Simulation summary

KInP2 (C2221, No. 20) was studied in r2SCAN+rVV10, where its formation energy equals -0.44 eV per atom. PbCdO2 (P3121, No. 152) was studied in r2SCAN+rVV10, where its formation energy equals -1.10 eV per atom. Within r²SCAN, LiAgSnF6 (P-31c) is found to have a density of 4.85 g/cm³, an energy above competing phases of 68 meV/atom and a cohesive energy of 3.90 eV/atom. Within HSE, Rb2Cd(SeO3)2 (R-3m, No. 166) is found to have a calculated band gap of 5.30 eV. As measured, it has a band gap of 4.75 eV (powder, UV-vis diffuse reflectance). Within r²SCAN, Y3InC (Pm-3m, No. 221) is found to have a volume of 23.8 Å³ per atom. Li2CaSiO4 (I-42m) (compare: mixture) was studied in LDA against the same mixture, where its energy in LDA above the mixture of its competing phases equals -26 meV per atom. Within r²SCAN, RaLuCuSe3 (Cmcm) is found to have a net magnetic moment of 0.00 μB per atom. Within r2SCAN+rVV10, InCl (Cmcm, No. 63) (gap: HSE06, wavelength: 450, thickness: 500) is found to have a calculated Kane energy of the transition across the least direct gap of 0.39 eV.